Q: What does PET-MAD-S 1.6 (machine-learned potential) give for Pb5SSe2Te2 [Imm2]?
A: The atomic volume is 31.3 Å3/atom.

Task: estimate the EAM (force field) result for Ag2Ni [Immm].
Answer: atomic volume 15.4 Å3/atom

Task: estimate the PBEsol result for Pt3Ti2Zr2Si5 [C2].
Answer: atomic volume 15.7 Å3/atom

Task: estimate the LDA result for SnGeSi [C2/m] (+1% (001) biaxial strain).
Answer: atomic volume 24.6 Å3/atom

Q: What does PW91 give for Al2GaSb2As [Imm2]?
A: The atomic volume is 27.9 Å3/atom.

Q: What does r²SCAN give for B1 lithium chloride (+1% (001) biaxial strain)?
A: The atomic volume is 16.9 Å3/atom.
Measurements on unstrained LiCl (Fm-3m) find a volume of 17.00 Å³/atom (diffraction).

Q: What does r²SCAN give for Sn3CuAu2 [P63/mmc] (-1.5% (0001) biaxial strain)?
A: The atomic volume is 21.1 Å3/atom.

Q: What does PBEsol+SOC give for Ni2AsSb [P-6m2] (at 6 GPa)?
A: The atomic volume is 14.8 Å3/atom.

Q: What does MACE-MPA-0 (machine-learned potential) give for Ni3Pd3FeMn [Amm2] (ε_[010] = -0.75%, uniaxial)?
A: The atomic volume is 13.3 Å3/atom.

Task: estimate the PET-OMat-S (machine-learned potential) result for Zn2Ta [Cmmm] (ε_[001] = +1.6%, uniaxial).
Answer: atomic volume 15.8 Å3/atom

Task: estimate the PBEsol result for Sn2Cu3Ag3 [Pmm2] (-0.5% (001) biaxial strain).
Answer: atomic volume 16.1 Å3/atom

Task: estimate the PBE result for CrScB2 [P63/mmc].
Answer: atomic volume 11.6 Å3/atom